Simulation summary

## Zn₅SeS₃Te (#8)
PBEsol results
mean distance from Se to its 4 nearest neighbours: 2.437 Å
mean distance from S to its 4 nearest neighbours: 2.342 Å

## Sc3CoNi2 (P4/mmm)
SevenNet-0 (machine-learned potential) results
lowest optical phonon at the zone centre (negative if imaginary): 76.84 cm⁻¹

## AgSc4Zr (P4/mmm)
MACE-MPA-0 (machine-learned potential) results
elastic constant C44: 44.25 GPa
Poisson's ratio (Hill average): 0.259
longitudinal speed of sound in a polycrystal: 4.519 km/s
transverse speed of sound in a polycrystal: 2.578 km/s
elastic Debye temperature: 299.2 K

## K₂NaAgF₆ (#225), fixed K₂NaCuF₆ cell
r2SCAN results
remark: doubtful: a missing or small moment may come from starting with too little spin, or none
lowest optical phonon at the zone centre (negative if imaginary): -84.85 cm⁻¹

## HfNbCN (#51)
PBEsol results
formation energy: -1.08 eV per atom

## CaTiIr2Ge (I-4m2)
r2SCAN results
lattice constant a: 4.051 Å
lattice constant c: 11.26 Å
density: 9.796 g/cm³
mean distance to the nearest neighbour: 2.655 Å

## Cd2SnGeP4 (I-4), +2.4% biaxial strain in the (100) plane
PBEsol results
lowest optical phonon at the zone centre (negative if imaginary): 59.54 cm⁻¹

## copper(I) tetracyanoborate (CuBC₄N₄) (#215)
r2SCAN+D3(BJ) results
static dielectric constant: 3.3

## Al6P5As (P-4m2), on the lattice of Ga6P5As
r2SCAN results
mean distance to the nearest neighbour: 2.371 Å
mean distance from the Al site to its 4 nearest neighbours: 2.376 Å

## Ca2CuO3 (Immm)
r2SCAN results
lattice constant a: 3.248 Å
lattice constant b: 3.784 Å
lattice constant c: 12.10 Å
density: 4.281 g/cm³
mean distance to the nearest neighbour: 2.046 Å
shortest distance from Ca to its first shell of neighbours: 2.309 Å
measured: a = 3.259, b = 3.779, c = 12.239 Å (diffraction, on the paper's own axes), density 4.28 g/cm³ (single crystal, directly measured density)

## RbBe3ZnPAs2 (Pmm2)
mBEEF results
electron effective mass: 0.29 electron masses

## Ga₅N₂As₂Sb (#160), (0001) in-plane biaxial strain of +2%, no out-of-plane cell relaxation
HSE06 results
calculated band gap: 0.00 eV

## ordered BeSe₀.₅Te₀.₅ (#122)
PBEsol results
volume: 19.4 Å³ per atom

## IrSbP (P21/c)
PET-OMat-S (machine-learned potential) results
volume: 19.0 Å³ per atom

## InSnO₂ (#166)
LDA results
formation energy: -1.55 eV per atom

## LiCuAl2O4 (R-3m), 1 + 1 superlattice
LDA results
remark: doubtful: it includes the strain energy of another functional's geometry
formation energy: -2.60 eV per atom

## Mg₂Al₂S₃Te₂ (#164)
HSE06+D3 results
calculated smallest direct gap: 3.720 eV

## Zr₂NiPb (#11)
PBEsol results
lowest optical phonon at the zone centre (negative if imaginary): 48.54 cm⁻¹

## Ti2ZnSn (I4/mmm)
WC+SOC results
density of states within about 0.2 eV of the Fermi level: 0.775 states/eV per atom
mean Fermi velocity: 3.259 10⁵ m/s

## GaAl5P6 (C222)
LDA results
volume: 20.0 Å³ per atom

## CuGa₃As₂Se₂ (#115)
PET-MAD-S 1.6 (machine-learned potential) results
bulk modulus: 63 GPa

## Sn₃Te₂Se (#155)
HSE06 results
density of states within about 0.2 eV of the Fermi level: 0.287 states/eV per atom

## YNbSe₄ (#15), (010) in-plane biaxial strain of +2%, no out-of-plane cell relaxation
TASK results
calculated smallest direct gap: 0.712 eV

## dilithium oxide (Li₂O) (#136), +1.5% axial strain along [100] at fixed cross-section
vdW-DF-C09 results
energy relative to the unstrained cell: 0.548 meV/atom
uniaxial stress, positive in tension: 1.140 GPa